Calculated properties

Formula & Symmetry & System & Theory & Remark & Result & experiment \\
\hline
W$_2$Mo$_2$Ru$_3$Rh & Pm, monoclinic & - & DFT-PBEsol & - & average DOS within approximately ±0.2 eV of the Fermi level 0.798 states/eV per atom & - \\
LiNiRhO$_4$ & Imma, orthorhombic & - & PBE+U & - & max. atomic spin moment m$_s$ 1.580 Bohr magnetons & - \\
ordered Hf$_{0.25}$Zr$_{0.75}$N & C2/m, monoclinic & -3% uniaxial strain along [100], other dimensions held & DFT-PBE & - & theoretical VBM–CBM gap 0.00 eV & - \\
NaMnF4 & P21/c & spins ferromagnetic & DFT-PBE & - & heat of formation -2.58 eV/atom & - \\
Cd3Cu4O7 & Imm2 & - & SevenNet-0 (machine-learned potential) & - & heat of formation -0.69 eV/atom & - \\
B2 RuAl & - & -1.2% uniaxial strain along [001] & SevenNet-l3i5 (machine-learned potential) & - & V/N 13.5 A^3/atom & unstrained RuAl (Pm-3m): volume 13.39 Å³/atom (diffraction) \\
KYIn$_2$Sb$_2$ & Pmm2, orthorhombic & at 3 GPa & DFT-PBE & doubtful & average DOS within approximately ±0.2 eV of the Fermi level 0.259 states/eV per atom & - \\
Pb$_2$ZrTiO$_6$ & Pmm2, orthorhombic & - & DFT-PBEsol & - & V/N 13.6 A^3/atom & - \\
In$_3$GaPSb$_3$ & Pmm2, orthorhombic & - & DFT-PBE & - & heat of formation -0.11 eV/atom & - \\
HfZrTi$_2$S$_8$ & Amm2, orthorhombic & - & MACE-MPA-0 (machine-learned potential) & without LO-TO splitting & highest optical phonon frequency at Γ 322 cm⁻¹ & - \\
MnFeCo$_2$ & Cmm2, orthorhombic & - & MEAM (force field) & without LO-TO splitting & highest optical phonon frequency at Γ 297 cm⁻¹ & - \\
HfTiS4 & P21/m & - & DFT (r2SCAN) & - & heat of formation -1.56 eV/atom & - \\